Compound  Symmetry  System  lab value  Method  Remark  Result
BaTe2O6  Cmcm  -  -  HSE06+D3  -  total magnetic moment per atom 0.00 μB/atom
N-Nb2O5  C2/m  beryllium at an interstitial site  -  the study of a defect (r²SCAN, against HSE06's band edges)  -  mid-gap defect formation energy in the most favourable chemical-potential limit -3.00 eV; interstitial E_f at EF = Eg/2 (elemental chemical potential) -5.95 eV
Ti4VO8 (1 1 1) surface  P1  -  -  r²SCAN+U+rVV10  -  surface energy σ 1.07 J m-2
Co5Ga3  Cmmm  -  -  r2SCAN meta-GGA  -  compression modulus 191 GPa
Mg3Ta2Al18  Fd-3m  -  -  r2SCAN meta-GGA  -  average volume per atom 17.3 Å³/atom
Bi3Ga5O12  Ia-3d  -  -  r2SCAN meta-GGA  -  D_calc 7.88 g/cc; energy above the lowest-energy combination of other phases 25 meV atom⁻¹; cohesive energy per atom 4.54 eV per atom
LiSrAs (2 1 0) surface  Pnma  -  -  r2SCAN meta-GGA  -  ionization energy 3.86 eV
PrCoGe  P4/nmm  -  -  r2SCAN meta-GGA  4f moments left out  total magnetic moment per atom 0.00 μB/atom
In3BiTe (1 0 -1) surface  P2_1/m  -  -  RPBE  relaxed again to a c axis 8% longer than its try's  energy of hydrogen adsorption with the revised Perdew–Burke–Ernzerhof (RPBE) functional 0.83 eV
CuMgO2  Cmme  -  -  r2SCAN meta-GGA  -  maximum local magnetic moment 0.55 μB; volume magnetization μ0M 0.00 T; energy gain of the FM state over the most stable alternative spin configuration -98 meV per magnetic atom
La3Ni2Ga3  C2/m  -  -  r2SCAN meta-GGA  -  compression modulus 65 GPa
ZrS3  P2_1/m  -  formation enthalpy -619.8 kJ/mol (powder, assessed value from Chemical Thermodynamics of Zirconium)  optB86b-vdW  -  heat of formation -1.33 eV per atom
BiMg24Al15N32  P1  no spin  -  r²SCANh  -  heat of formation -1.04 eV per atom
MnPt6Cu (3 3 1) surface  Fm-3m  -  -  r2SCAN meta-GGA  -  surface energy σ 1.98 J m-2
FeCu3Al4  P4/mmm  -  -  r²SCAN, from the Fermi surface  -  average unscreened plasma frequency 4.73 eV
Y2MgNi2  Cmmm  -  -  r2SCAN meta-GGA  -  compression modulus 66 GPa